Simulation summary

* monoclinic Ba₂TcO₃(OH)₂ (P2/m): r²SCAN mean atomic volume 13.4 Å³/atom
* tetragonal Sr₂CuO₂F₂ (I4/mmm): r²SCAN E_f -2.88 eV/atom
* monoclinic LuMnF₆ (C2/c): r2SCAN+U mean atomic volume 20.4 Å³/atom
* monoclinic NaRhGeO₄ (P2₁/m): r²SCAN E_f -1.58 eV/atom
* tetragonal BaPo₂ (I4/mcm): r2SCAN+rVV10 magnetic moment 0.00 μB/atom
* K2CoPdF6 (I4/m): HSE magnetic moment 0.00 μB/atom
* corundum-type In₂O₃: r²SCAN mass density 7.23 g/cm^3, energy relative to the most stable decomposition products 21 meV per atom, cohesive energy Ec 4.49 eV/atom [experiment: density = 7.311 g/cm³ (hexagonal); In2O3 (Ia-3): cohesive energy = 4.49 eV per atom]
* SrZrN2 (R-3m): HSE mean atomic volume 14.4 Å³/atom
* cubic Cs₂AuBr (Fm3̄m): GGA-PBE calculated energy band gap 3.11 eV
* trigonal NaV₂HO₂ (P3̄m1): r²SCAN mass density 4.98 g/cm^3, cohesive energy Ec 4.76 eV/atom, total DOS at the Fermi energy 0.155 per eV per atom
* LiCoF4 (P21/c): r²SCAN maximum atomic magnetic moment μ_max 3.02 Bohr magnetons, magnetization 0.00 T, energy by which FM order is favored over the best competing order -70 meV per magnetic atom [experiment: ordered moment = 3.62 μB (for Co, 2 K, neutron powder diffraction)]
* orthorhombic La₂ZrS₅ (Pbam): r²SCAN incompressibility 74 GPa
* Co2VGa (Fm-3m): r²SCAN G 108 GPa, modulus of elasticity 276 GPa
* TlNiO₃ perovskite (P2₁/c): r2SCAN+U maximum atomic magnetic moment μ_max 1.55 Bohr magnetons, magnetization 0.22 T, energy by which FM order is favored over the best competing order 10 meV per magnetic atom
* Ra3(PO4)2 (R-3m): r²SCAN E_f -3.07 eV/atom
* tetragonal K₃Mn₂P₂F (P4/nmm), transition: Néel: r2SCAN linear response, mean field linear-response MFA antiferromagnetic transition temperature T_N 1266 K
* LaRhH6 (R-3m): r²SCAN mass density 5.37 g/cm^3, cohesive energy Ec 3.38 eV/atom
* Ni3S2 (R32): r²SCAN relative excess of the density of states just below the Fermi level over that just above 3 %, min(DOS just below EF, DOS just above EF) 0.38 per eV per atom
* BaSb (P41212): GGA-PBE mass density 4.70 g/cm^3, cohesive energy Ec 3.24 eV/atom
* trigonal Ba₂IrTaS₆ (P3̄m1): r2SCAN+rVV10 calculated energy band gap 1.14 eV
* tetragonal SrMg₂CrN₄ (I4̄2m): HSE calculated smallest valence-to-conduction band separation at the same k-point 2.18 eV
* hexagonal KSnAs (P6₃mc): GGA-PBE mean atomic volume 32.7 Å³/atom [experiment: volume = 31.21 Å³/atom (diffraction)]
* Li2ZnGeO4 (Pmn21): HSE calculated energy band gap 5.04 eV
* tetragonal LiMnAs (P4₂22): r²SCAN maximal altermagnetic spin-splitting energy 0.25 eV, mean altermagnetic band splitting 0.042 eV, energy of the lowest non-altermagnetic order relative to the lowest altermagnetic order 19.8 meV per magnetic atom
* triclinic CsAuCl₃ (P1̄): r2SCAN+rVV10 mass density 4.98 g/cm^3, energy relative to the most stable decomposition products 60 meV per atom, cohesive energy Ec 2.97 eV/atom
* hexagonal Y₂Ni₈B₂H₃ (P6mm): GGA-PBE mass density 6.94 g/cm^3, energy relative to the most stable decomposition products 6 meV per atom, cohesive energy Ec 4.81 eV/atom, total DOS at the Fermi energy 0.22 per eV per atom
* trigonal LiCrVF₆ (P321): r2SCAN+U mean atomic volume 11.0 Å³/atom
* orthorhombic RbLi₂P (Pmmn), gap: HSE06, wavelength: 589, thickness: 500: r²SCAN calculated Kane energy EP of the lowest direct interband transition 0.36 eV
* SrZnPF (P4/nmm): r2SCAN+rVV10 calculated energy band gap 1.17 eV
* monoclinic Cs₂InGaH₄ (P2₁/m): DD-r2SCANH with spin-orbit coupling difference between the lowest direct and fundamental band gaps (E_dir − Eg) in DD-r2SCANH 0.05 eV
* hexagonal Ti₂Tl₂C (P6₃/mmc): r²SCAN magnetic moment 0.00 μB/atom
* monoclinic MgCr₄VS₈ (P2/m): r²SCAN magnetic moment 0.00 μB/atom